spinel Ni$_2$GeO$_4$ (P = 8 GPa) was studied in rigid-ion Morse (force field) (remark: without LO-TO splitting), where its highest Γ-point phonon frequency equals 936 cm^-1.
Within DFT (PBEsol), Cu2HgPbS4 in I-42m (+1% biaxial strain in the (001) plane) (remark: without LO-TO splitting) is found to have a highest Γ-point phonon frequency of 292 cm^-1.
Within DFT (r2SCAN), tetragonal Rb$_2$TeO$_2$F$_4$ in I4/m, #87 (uniaxial strain ε = -2.4% along [001]) (remark: without LO-TO splitting) is found to have a highest Γ-point phonon frequency of 837 cm^-1.
Within hybrid DFT (HSE06), hexagonal intermetallic HfPt$_2$Ga in P6$_3$/mmc, #194 ((11-20) plane strained biaxially by -0.75%) (remark: without LO-TO splitting) is found to have a highest Γ-point phonon frequency of 233 cm^-1.
B3GaP4 in P3m1 was studied in GFN1-xTB (tight binding) (remark: without LO-TO splitting), where its highest Γ-point phonon frequency equals 729 cm^-1.
Within PET-MAD-S 1.6 (machine-learned potential), PtTe2 in P-3m1 (+0.75% shear strain between [1-100] and [11-20]) (remark: without LO-TO splitting) is found to have a highest Γ-point phonon frequency of 162 cm^-1.
tetragonal Cs$_4$KCuO$_2$Se in P4/mmm, #123 was studied in MACE-MPA-0+D3(BJ) (machine-learned potential) (remark: without LO-TO splitting), where its highest Γ-point phonon frequency equals 621 cm^-1.
Within DFT (r2SCAN), monoclinic SrCaN$_4$ (strontium calcium nitride) in C2, #5 (uniaxial strain ε = -1% along [010]) (remark: without LO-TO splitting) is found to have a highest Γ-point phonon frequency of 1603 cm^-1.
orthorhombic intermetallic Ti$_4$PdAu in Cmmm, #65 was studied in DFT (r2SCAN) (remark: without LO-TO splitting), where its highest Γ-point phonon frequency equals 310 cm^-1.
monoclinic BAl$_4$Sb$_5$ in Cm, #8 was studied in DFT (PBEsol) (remark: without LO-TO splitting), where its highest Γ-point phonon frequency equals 529 cm^-1.
Within rVV10, rhombohedral ZrSe$_2$ (zirconium selenide) in R-3m, #166 (at the lattice parameters of ZrS$_2$) (remark: without LO-TO splitting) is found to have a highest Γ-point phonon frequency of 266 cm^-1.
Within DFT (r2SCAN), orthorhombic InGa$_3$Al$_2$N$_6$ (indium gallium aluminum nitride) in Pmm2, #25 (remark: without LO-TO splitting) is found to have a highest Γ-point phonon frequency of 774 cm^-1.
Within MACE-MPA-0 (machine-learned potential), AgPdH3 in P63/mmc (remark: without LO-TO splitting) is found to have a highest Γ-point phonon frequency of 1380 cm^-1.
Within DFT (r2SCAN), tetragonal intermetallic MoRh in P4/mmm, #123 (remark: without LO-TO splitting) is found to have a highest Γ-point phonon frequency of 187 cm^-1.
Within DFT (PBEsol), trigonal GaInAsSb in P3m1, #156 (remark: without LO-TO splitting) is found to have a highest Γ-point phonon frequency of 249 cm^-1.
TiNiCuAl in F-43m was studied in PET-OMAD-S (machine-learned potential) (remark: without LO-TO splitting), where its highest Γ-point phonon frequency equals 305 cm^-1.
Within PET-MAD-S 1.6 (machine-learned potential), rhombohedral K$_2$PbGeBr$_6$ in R3, #146 (P = 1.5 GPa) (remark: without LO-TO splitting) is found to have a highest Γ-point phonon frequency of 170 cm^-1.
Within PET-OMat-S (machine-learned potential), monoclinic intermetallic Lu$_3$HfPd$_4$ in Cm, #8 (uniaxial strain ε = +1.6% along [001]) (remark: without LO-TO splitting) is found to have a highest Γ-point phonon frequency of 151 cm^-1.
Within DFT (PBEsol), rhombohedral Sr$_2$LaNbO$_6$ (strontium lanthanum niobium oxide) in R-3, #148 (at the lattice parameters of Ba$_2$LaNbO$_6$) (remark: without LO-TO splitting) is found to have a highest Γ-point phonon frequency of 702 cm^-1.
Zr2AgAuZn2 in P-6m2 was studied in PET-MAD-S 1.6 (machine-learned potential) (remark: without LO-TO splitting), where its highest Γ-point phonon frequency equals 214 cm^-1.
CsRbH2I4 in I422 was studied in hybrid DFT (HSE06) (remark: without LO-TO splitting), where its highest Γ-point phonon frequency equals 682 cm^-1.
tetragonal Sc$_2$TiGaC (scandium titanium gallium carbide) in P4/mmm, #123 was studied in hybrid DFT (HSE06) (remark: without LO-TO splitting), where its highest Γ-point phonon frequency equals 630 cm^-1.
Within hybrid DFT (HSE06), hexagonal Zr$_2$CSi in P6$_3$/mmc, #194 (remark: without LO-TO splitting) is found to have a highest Γ-point phonon frequency of 573 cm^-1.
tetragonal Cu$_2$ZnI$_4$ (copper zinc iodide) in I-42m, #121 was studied in DFT (r2SCAN) (remark: without LO-TO splitting), where its highest Γ-point phonon frequency equals 171 cm^-1.
Within DFT (PBEsol), triclinic Ag$_2$PAsO$_6$ in P-1, #2 (remark: without LO-TO splitting) is found to have a highest Γ-point phonon frequency of 923 cm^-1.
Within PET-OMat-S (machine-learned potential), orthorhombic intermetallic NbW$_2$Mo$_9$ in Immm, #71 ((010) plane strained biaxially by -0.75%) (remark: without LO-TO splitting) is found to have a highest Γ-point phonon frequency of 262 cm^-1.
Within rVV10, YVS4 in P-1 (at 2 GPa) (remark: without LO-TO splitting) is found to have a highest Γ-point phonon frequency of 519 cm^-1.
hexagonal intermetallic SrMg$_5$ in P6/mmm, #191 was studied in AM05 (remark: without LO-TO splitting), where its highest Γ-point phonon frequency equals 289 cm^-1.
Within DFT (PBEsol), spinel Mg$_2$SiO$_4$ ((001) plane strained biaxially by -2.4%) (remark: without LO-TO splitting) is found to have a highest Γ-point phonon frequency of 839 cm^-1. As measured, unstrained Mg2SiO4 (spinel, Fd-3m) has a highest zone-centre phonon of 837 cm⁻¹ (powder, micro-Raman).
BaBi2O4 in C2/m was studied in r2SCAN+D3(BJ) (remark: without LO-TO splitting), where its highest Γ-point phonon frequency equals 665 cm^-1.
ZrS in P-62m was studied in SevenNet-0 (machine-learned potential) (remark: without LO-TO splitting), where its highest Γ-point phonon frequency equals 346 cm^-1.
Within hybrid DFT (HSE06), Nb2PdSi2 in Immm (+1.5% uniaxial strain along [100], other dimensions held) (remark: without LO-TO splitting) is found to have a highest Γ-point phonon frequency of 482 cm^-1.